First-principles data

monoclinic Cd$_{2}$OS in Cm, #8, neutral S vacancy (site 1 of 2), 32-atom cell by vdW-DF3-opt1 -> theoretical largest energy gap near the Fermi level 0.929 eV, theoretical gap between the highest occupied and lowest unoccupied levels 0.929 eV
chalcopyrite ZnSiAs$_{2}$, Zn-site W, 1 in 10 by DFT-HSE06 -> theoretical largest energy gap near the Fermi level 1.139 eV, theoretical gap between the highest occupied and lowest unoccupied levels 1.139 eV; vs measured: undoped ZnSiAs2 (chalcopyrite, I-42d): band gap 1.7 eV (300 K, direct)
triclinic Ca$_{2}$Ni$_{2}$OF$_{11}$ in P1, #1, close pair by DFT-r2SCAN -> theoretical largest energy gap near the Fermi level 1.094 eV, theoretical gap between the highest occupied and lowest unoccupied levels 1.094 eV
orthorhombic In$_{2}$GaAlN$_{4}$ in Amm2, #38, N-site O (next to 2 Ga and 2 In), 6.25% O by DFT-r2SCAN -> theoretical largest energy gap near the Fermi level 0.858 eV, theoretical gap between the highest occupied and lowest unoccupied levels 0.000 eV
α-Al$_{2}$O$_{3}$ in R$\bar{3}$c, #167, Al-site Cu, 1 in 16 by DFT-HSE06 -> theoretical largest energy gap near the Fermi level 4.863 eV, theoretical gap between the highest occupied and lowest unoccupied levels 3.082 eV, net magnetic moment of the simulation cell (spin only) 2 μB, largest local spin magnetic moment μ$_{spin}$ 1.033 μB; vs measured: undoped Al2O3 (R-3c): band gap 9.0 eV
SrBi2S4 in R-3m, Sb substituting for Bi, 1 in 8 by DFT-PBEsol -> theoretical largest energy gap near the Fermi level 0.960 eV, theoretical gap between the highest occupied and lowest unoccupied levels 0.960 eV
rhombohedral KScIn$_{2}$Br$_{6}$ in R3, #146 by DFT-HSE06 -> theoretical largest energy gap near the Fermi level 3.590 eV, theoretical gap between the highest occupied and lowest unoccupied levels 3.590 eV
tetragonal LaBiO$_{2}$Te in I4mm, #107 by DFT-HSE06 -> theoretical largest energy gap near the Fermi level 1.385 eV, theoretical gap between the highest occupied and lowest unoccupied levels 1.385 eV
monoclinic Ba$_{3}$MoO$_{6}$ in P2$_{1}$/c, #14, Ba-site Cs (6-fold site), 1 in 12 by optPBE-vdW -> theoretical largest energy gap near the Fermi level 1.861 eV, theoretical gap between the highest occupied and lowest unoccupied levels 0.297 eV
InGa3P3As in R3m, Sb substituting for As, 1 in 4 by MN15 -> theoretical largest energy gap near the Fermi level 2.098 eV, theoretical gap between the highest occupied and lowest unoccupied levels 2.098 eV
CsAu3S2 in P-3m1 by r2SCAN0 -> theoretical largest energy gap near the Fermi level 3.852 eV, theoretical gap between the highest occupied and lowest unoccupied levels 3.852 eV
triclinic Zn$_{13}$Fe$_{2}$S$_{6}$Se$_{9}$ in P1, #1, far pair by TASK (remark: doubtful) -> theoretical largest energy gap near the Fermi level 1.001 eV